Calculated properties

## Ta3Ru4Al [P4/mmm]
MACE-MPA-0 (machine-learned potential) results
atomic volume: 15.3 Å^3/atom

## CuAgGeS3 [P1]
r²SCAN results
atomic volume: 20.1 Å^3/atom

## Cu4Pd2Co8NiPt [I4/mmm]
MACE-MPA-0 (machine-learned potential) results
atomic volume: 12.1 Å^3/atom

## tetragonal SrPbSe2 [P4/mmm]
GGA-PBEsol results
atomic volume: 29.1 Å^3/atom

## tetragonal NbS2 [P42/mnm]
PET-OMAD-S (machine-learned potential) results
atomic volume: 19.6 Å^3/atom

## rhombohedral Sr3La4O9 [R3]
MACE-MPA-0 (machine-learned potential) results
atomic volume: 18.9 Å^3/atom

## monoclinic Mg3S2Se [Cm]
GGA-PBEsol results
atomic volume: 23.7 Å^3/atom

## tetragonal RuNi3Al4 [P4/mmm]
GGA-PBEsol results
atomic volume: 12.1 Å^3/atom

## Sc5Co [C2/m]
MACE-MPA-0 (machine-learned potential) results
atomic volume: 21.7 Å^3/atom

## tetragonal ordered Mn3Si0.5Ge0.5 [P4/mmm]
GGA-PBEsol results
remark: doubtful
atomic volume: 11.1 Å^3/atom

## TiRuIr2O8 [Imm2]
MS-PBEl results
atomic volume: 10.8 Å^3/atom

## tetragonal RbHI2 [I4/mcm]
r2SCAN-L results
atomic volume: 37.2 Å^3/atom

## monoclinic GaAlSbAs [Cm]
GGA-PBEsol results
atomic volume: 25.7 Å^3/atom

## wurtzite HgTe
GGA-PBEsol results
atomic volume: 34.6 Å^3/atom
lab value: HgTe (F-43m): volume 33.50 Å³/atom (diffraction)

## orthorhombic ordered AlP0.5Sb0.5 [Pmn21]
GGA-PBEsol results
atomic volume: 24.5 Å^3/atom

## cubic HfU3N4 [Pm-3m]
HISS results
remark: doubtful
atomic volume: 14.4 Å^3/atom

## Hf5NbIn2 [I4/mmm]
GGA-PBEsol results
atomic volume: 21.0 Å^3/atom

## tetragonal Nb2MoNi [P4/mmm]
MACE-MPA-0 (machine-learned potential) results
atomic volume: 15.7 Å^3/atom

## CsRbInBr5 [Pmmm]
vdW-DF3-opt2 results
atomic volume: 38.7 Å^3/atom

## tetragonal Ti4NiBi2 [I4/mcm]
GGA-PBEsol results
atomic volume: 18.7 Å^3/atom

## ScGeO [P4/nmm]
MACE-MPA-0 (machine-learned potential) results
atomic volume: 15.9 Å^3/atom

## PbZrO3 [P21/c]
r²SCAN results
atomic volume: 15.0 Å^3/atom
lab value: PbZrO3 (Pbam): volume 14.25 Å³/atom (300 K, diffraction)

## tetragonal TiFe3Al2 [P4/mmm]
GGA-PBEsol results
atomic volume: 11.8 Å^3/atom

## La8Si7Ge [Cm]
PET-MAD-S 1.6 (machine-learned potential) results
atomic volume: 25.7 Å^3/atom

## orthorhombic Hf4NiPtSi6 [Fmm2]
r²SCAN results
atomic volume: 16.0 Å^3/atom

## orthorhombic ScGaAlP3 [C222]
HSE results
atomic volume: 22.3 Å^3/atom

## tetragonal Ni4Cu3 [I4/mmm]
r²SCAN results
atomic volume: 10.9 Å^3/atom

## HgZnTe2 [Pmn21]
HSE results
atomic volume: 32.0 Å^3/atom

## monoclinic Co4Al [C2/m]
PET-OMat-S (machine-learned potential) results
atomic volume: 11.4 Å^3/atom

## orthorhombic Sc2Ti6AsP3 [Amm2]
PET-OMAD-S (machine-learned potential) results
atomic volume: 15.5 Å^3/atom

## monoclinic Mg2Zr6Co3Ru5 [Pm]
r²SCAN results
atomic volume: 16.2 Å^3/atom

## Pd4NiIn5 [P4/mmm]
r2SCAN+rVV10 results
atomic volume: 16.7 Å^3/atom